RbLiCl2 (Cmcm) was studied in HSE06, where its computed electronic band gap equals 6.5 eV.

Within HSE06, Zn2AlAsSe2 (Imm2) is found to have a computed electronic band gap of 2.5 eV.

YGe2Br6F (P-6m2) was studied in r2SCAN+rVV10, where its computed direct gap Eg^dir equals 0.67 eV.

LiSrBi (Pnma) was studied in r2SCAN+rVV10, where its magnetization M equals 0.0 μB per atom.

Within HSE06, Li2BaSrBi2 (P-3m1) is found to have a computed direct gap Eg^dir of 1.18 eV.

Li2BaPt3P3 (P-6m2) was studied in PBEsol, where its E_form equals -0.8 eV/atom.

Ir2Pt (P-3m1) was studied in r²SCAN, where its volume per atom equals 15 Å³/atom.

ZnScGaO4 (R3m) (gap: G0W0) was studied in the Bethe-Salpeter equation (on r2SCAN's bands, from G0W0's gap), where its computed first bright exciton energy (based on the G0W0 gap) equals 4.46 eV.

MgOsSi (P4/nmm) was studied in PBE, where its magnetization M equals 0.0 μB per atom.

CdZnP2S6 (R3) was studied in r2SCAN+rVV10, where its vertical energy spacing from the valence band edge to the next band below equals 0.59 eV, its smallest direct gap between the first and second conduction bands near the band edge equals 1.11 eV and its minimum energy spacing between the highest and second-highest valence bands near the band edge equals 0.19 eV.

Within r2SCAN+rVV10, perovskite CaHfS3 is found to have a magnetization M of 0.0 μB per atom.

Within HSE06, Sr2ScO3F (I4mm) is found to have a computed electronic band gap of 5.2 eV. Measurements on Sr2ScO3F (K2MgF4-type layered perovskite, I4/mmm) find a band gap of 5.38 eV (powder, diffuse reflectance spectroscopy).